DFT results

crystal, symmetry, method, remark, result, observed
nickel iridium boride (NiIrB), Fdd2, r2SCAN, the magnetic order is undecided, largest local moment 0.35 μ_B; μ0M 0.12 T; modulus of the electron spin polarization P(EF) 30 %; E(lowest non-FM order) − E(FM) 1 meV per magnetic atom, -
"Cr2F5 (chromium(II,III) fluoride)", C2/c, r2SCAN, -, largest local moment 3.03 μ_B; μ0M 0.00 T; E(lowest non-FM order) − E(FM) -12 meV per magnetic atom, "ordered moment = 3.59 μB (for Cr, the larger of two sites', assigned to Cr²⁺, at 2 K, by neutron diffraction, on a powder)"
NaZn3V4O12, R-3, r2SCAN+U, -, largest local moment 0.80 μ_B; μ0M 0.18 T; E(lowest non-FM order) − E(FM) 7 meV per magnetic atom, -
Ti3Sn, Cmcm, r2SCAN, -, largest local moment 0.91 μ_B; μ0M 0.00 T; modulus of the electron spin polarization P(EF) 0.00 %; E(lowest non-FM order) − E(FM) -33 meV per magnetic atom, -
Li3Sc2 intermetallic, I4/mmm, r2SCAN, -, largest local moment 0.21 μ_B; μ0M 0.00 T; modulus of the electron spin polarization P(EF) 0.00 %; E(lowest non-FM order) − E(FM) -4 meV per magnetic atom, -
NiWO4, P2/c, r2SCAN, -, largest local moment 1.63 μ_B; μ0M 0.00 T; E(lowest non-FM order) − E(FM) -16 meV per magnetic atom, "ordered moment = 2.25 μB (single crystal, for Ni, single-crystal neutron diffraction)"
holmium iron germanide (HoFe2Ge2), I4/mmm, r2SCAN, 4f moments left out, largest local moment 2.75 μ_B; μ0M 0.75 T; modulus of the electron spin polarization P(EF) 3 %; E(lowest non-FM order) − E(FM) 34 meV per magnetic atom, "saturation moment per atom = 1.94 μB (along c, 2 K, SQUID magnetisation at 55 kOe)"
CeNi intermetallic, Cmcm, r2SCAN, -, largest local moment 0.73 μ_B; μ0M 0.25 T; modulus of the electron spin polarization P(EF) 57 %; E(lowest non-FM order) − E(FM) 5 meV per magnetic atom, -
Fe5Al2Si, I4/mmm, r2SCAN, -, largest local moment 2.72 μ_B; μ0M 0.00 T; modulus of the electron spin polarization P(EF) 0.00 %; E(lowest non-FM order) − E(FM) -19 meV per magnetic atom, -
lanthanum carbide (LaC), I4/mmm, r2SCAN+rVV10, -, largest local moment 0.65 μ_B; μ0M 0.27 T; modulus of the electron spin polarization P(EF) 56 %; E(lowest non-FM order) − E(FM) 5 meV per magnetic atom, -
bismuth ruthenium oxide (Bi3RuO7), C2221, r2SCAN, -, largest local moment 1.32 μ_B; μ0M 0.00 T; E(lowest non-FM order) − E(FM) -164 meV per magnetic atom, -
lanthanum iron silicide (LaFeSi), P4/nmm, r2SCAN, -, largest local moment 2.42 μ_B; μ0M 0.00 T; modulus of the electron spin polarization P(EF) 0.00 %; E(lowest non-FM order) − E(FM) -166 meV per magnetic atom, -